Benchmark for Tl2Fe3S4 (Ibam)

Volume
- calculated, r²SCAN: 21.6 Å³/atom
- experiment: 21.13 Å³/atom (diffraction)

Density
- calculated, r²SCAN: 6.02 g/cm³
- experiment: 6.15 g/cm³ (Cs2Mn3S4 type, X-ray density, X-ray diffraction)